First-principles data

copper germanium selenide (100) surface [No. 36], slab thickness = 11.7 Å by HSE06 → theoretical bandgap 1.37 eV [experimental value: bulk Cu2GeSe3 (monoclinic): band gap = 0.78 eV]
TiCo3 (0001) surface [No. 166], slab thickness = 12.3 Å by PBEsol+DMFT → theoretical bandgap 0.00 eV
lithium oxide [No. 136], S_O defect, sublattice concentration 1/8 by PBEsol → substitution energy 2.55 eV
wolframite-type NiMoO4 [P2/c] by r²SCAN+rVV10 (remark: not the ground state) → largest local spin magnetic moment μ_spin 1.642 μ_B [experimental value: NiMoO4 (C2/m): ordered moment = 1.62 μB (for Ni, 1.5 K, neutron powder diffraction)]
Y5Sc3P8 [R-3m] by r2SCAN → modulus of rigidity (Hill average) 64.76 GPa, polycrystalline Young's modulus (Hill) 157.6 GPa, elastic stiffness constant C11 175.1 GPa, elastic stiffness constant C12 46.32 GPa, elastic stiffness constant C13 57.37 GPa, elastic stiffness constant C33 163.5 GPa
Nb6CP2 [No. 12], Ti_Nb defect (14-fold site), sublattice concentration 1/18 by LDA (remark: doubtful: it includes the strain energy of another functional's geometry) → substitution energy -0.45 eV
Cd2Zn3S2Se3 [Imm2], (100) surface, 6.0 Å film by LDA (remark: doubtful: it includes the strain energy of another functional's geometry) → surface energy σ 0.53 J/m2
ordered Hf0.125Zr0.875N [No. 187] by PBEsol → elastic stiffness constant C33 551.6 GPa, elastic stiffness constant C44 127.2 GPa, Voigt-Reuss-Hill Poisson ratio ν_VRH 0.249
Y2Co2Ga [C2/c] by r²SCAN+rVV10 → V/N 18.1 A^3/atom
MgSnFeF6 (100) surface [No. 5], slab thickness = 7.9 Å by r2SCAN → CBM depth below vacuum 2.79 eV
indium arsenate [No. 63], V_O[0] defect (3-fold site), pure-element reservoirs, 36-atom supercell by PBEsol+D3 (remark: doubtful: it includes the strain energy of another functional's geometry) → defect formation enthalpy ΔH_f 2.75 eV
InGa3AlP5 [No. 1], Al_Ga[0] defect (site 2 of 3), 40-atom supercell by PBEsol → theoretical max. energy gap near E_F 1.315 eV, theoretical energy of the lowest unoccupied state relative to the highest occupied state 1.315 eV
PbSnSSe (10-10) surface [No. 166], slab thickness = 4.8 Å by WC (remark: doubtful: a label or description may not fit the structure that was computed) → CBM depth below vacuum 4.14 eV
ScHfPd6 [No. 194] by r2SCAN → electronic DOS in a window of about ±0.4 eV centered on the Fermi energy 0.422 states/eV per atom
PdAuO2 [No. 194] by r²SCAN+SOC → electronic DOS in a window of about ±0.4 eV centered on the Fermi energy 0.571 states/eV per atom
Li6Ta6O17N [No. 1] by HSE06 → a 6.568 Å, b-axis length 7.469 Å, unit cell dimension c 8.190 Å